Compound, Symmetry, System, Functional, Remark, Result, experiment
SnPb2SSe2, P-3m1, -, MACE-MPA-0 (machine-learned potential), -, shear modulus (Hill average) 21.23 GPa; Young's modulus (Hill average) 55.23 GPa; elastic constant C11 73.09 GPa; elastic constant C12 27.50 GPa; elastic constant C13 37.80 GPa; elastic constant C33 63.09 GPa, -
orthorhombic N3Cl, "Cmc21, orthorhombic", -, HSE06+D3(BJ), -, energy of formation 0.75 eV/atom, -
orthorhombic InYO3, "Pna21, orthorhombic", -, DFT-PBEsol, without LO-TO splitting, top optical phonon 575 cm-1, "InYO3 (P63cm): highest zone-centre phonon = 611 cm⁻¹ (powder, 295 K, Raman)"
rhombohedral Sn2RbCsO3, "R-3m, rhombohedral", at 1.5 GPa, DFT-r2SCAN, doubtful, static permittivity 8.6, -
Ta2NbIr, P42/mmc, -, DFT-HSE06, doubtful: it includes the strain energy of another functional's geometry, energy of formation -0.59 eV/atom, -
15R-SiC, "R3m, rhombohedral", +1.6% biaxial strain in the (11-20) plane, DFT-r2SCAN, -, volume 10.6 Å³/atom, unstrained SiC (P3m1): volume = 10.34 Å³/atom (diffraction)
rhombohedral Hg4Se3Te, "R3m, rhombohedral", -, DFT-r2SCAN, without LO-TO splitting, top optical phonon 171 cm-1, -
LuVO4, Cmcm, -, DFT-r2SCAN, -, density 5.614 g/cm³; mean distance to the nearest neighbour 1.785 Å; lattice constant a 5.764 Å; lattice constant b 8.594 Å; lattice constant c 6.925 Å; mean distance from the Lu site to its 6 nearest neighbours 2.225 Å, "LuVO4 (zircon-type, I41/amd): density = 6.266 g/cm³ (single crystal, 296 K, X-ray density, single-crystal X-ray diffraction)"
trigonal BAl2As3, "P3m1, trigonal", -, rSCAN, doubtful: it includes the strain energy of another functional's geometry, energy of formation -0.25 eV/atom, -
hexagonal Al2AuAgO4, "P-6m2, hexagonal", -, PBEsol+D3, -, hole mass (harmonic mean over directions) 0.470 m_e; shear modulus (Hill average) 48.81 GPa; Young's modulus (Hill average) 134.4 GPa; elastic constant C11 323.2 GPa; elastic constant C12 90.80 GPa, -
trigonal TiHfSe2Te2, "P-3m1, trigonal", +1% uniaxial strain along [11-20], BEEF-vdW, -, volume 27.5 Å³/atom, -
trigonal AlIn3AsSb3, "P3m1, trigonal", -, DFT-HSE06, -, elastic constant C44 21.79 GPa; Poisson's ratio (Hill average) 0.275; Vickers hardness (empirical estimate) 3.958 GPa; longitudinal speed of sound in a polycrystal 4.000 km/s; transverse speed of sound in a polycrystal 2.229 km/s; elastic Debye temperature 232.9 K, -